Simulation summary

Task: estimate the PBEsol result for MnCr2SnSe6 (R3).
Answer: formation energy -0.38 eV/atom

Task: estimate the r2SCAN result for Cu2ZnSnSeTe3 (Ama2, no. 40).
Answer: formation energy -0.31 eV/atom

Task: estimate the LDA result for Sc3InGaN5 (Imm2, no. 44) (remark: doubtful: it includes the strain energy of another functional's geometry).
Answer: formation energy -1.63 eV/atom

Q: What does LDA give for Cu3Bi (I4/mmm, no. 139)?
A: The formation energy is 0.26 eV/atom.

Task: estimate the SevenNet-0 (machine-learned potential) result for Co9B2Ge4 (I-42m, no. 121).
Answer: formation energy -0.30 eV/atom

Task: estimate the PBEsol result for Tl4CdHgSi2S8 (P-42m, no. 111).
Answer: formation energy -0.51 eV/atom

Q: What does r2SCAN give for FeCo5Al4 (P4/mmm)?
A: The formation energy is -0.50 eV/atom.

Q: What does rev-vdW-DF2 give for Ti2SnPtTe8 (P2/m, no. 10)?
A: The formation energy is -0.40 eV/atom.

Task: estimate the r2SCAN+D3(BJ) result for LuLiSn2 (P4/nmm, no. 129) (remark: doubtful: it includes the strain energy of another functional's geometry).
Answer: formation energy -0.47 eV/atom

Q: What does HSE06 give for BaSn2Te3 (P-3m1, no. 164)?
A: The formation energy is -0.81 eV/atom.

Q: What does revTPSS give for TiPdNi4 (F-43m, no. 216) (remark: doubtful: it includes the strain energy of another functional's geometry)?
A: The formation energy is -0.34 eV/atom.

Q: What does HSE06 give for V11Mn (Immm, no. 71) (remark: doubtful: it includes the strain energy of another functional's geometry)?
A: The formation energy is 0.08 eV/atom.

Q: What does r2SCAN+rVV10 give for SnBiSbTe4 (P21/m)?
A: The formation energy is -0.22 eV/atom.

Task: estimate the r2SCAN-L result for Rh5Pt (P-62m, no. 189).
Answer: formation energy 0.04 eV/atom

Task: estimate the vdW-DF result for BaRhO6I (P312, no. 149).
Answer: formation energy -1.16 eV/atom

Task: estimate the LDA result for TiMnCo4Pb2 (P4/nmm, no. 129) (remark: doubtful: it includes the strain energy of another functional's geometry).
Answer: formation energy 0.17 eV/atom

Task: estimate the rVV10 result for Zr2Co3Ni (R-3m, no. 166).
Answer: formation energy -0.36 eV/atom

Task: estimate the r2SCAN-L result for Pb3CGe2 (P-4m2, no. 115) (remark: doubtful: it includes the strain energy of another functional's geometry).
Answer: formation energy 0.72 eV/atom

Task: estimate the MACE-MPA-0 (machine-learned potential) result for La2AlSi2 (Immm, no. 71).
Answer: formation energy -0.70 eV/atom

Q: What does r2SCAN give for dipotassium disulfide (P63/mmc, no. 194) (starting from the NiAs-type structure)?
A: The formation energy is -0.48 eV/atom.
Experiment gives K2S2 (P-62m) a formation enthalpy of -432 kJ/mol (powder, 298.15 K, National Bureau of Standards selected value from evaluated thermochemical measurements).

Q: What does BEEF-vdW give for Pt5NiAs (P4/mmm, no. 123)?
A: The formation energy is -0.09 eV/atom.

Q: What does PBEsol give for LiMn3O6 (C2/m)?
A: The formation energy is -1.80 eV/atom.

Q: What does PBEsol give for Ni5SnSb (P4/mmm, no. 123)?
A: The formation energy is -0.16 eV/atom.

Q: What does rSCAN give for TaCu5Al4 (P4/mmm, no. 123) (remark: doubtful: it includes the strain energy of another functional's geometry)?
A: The formation energy is -0.16 eV/atom.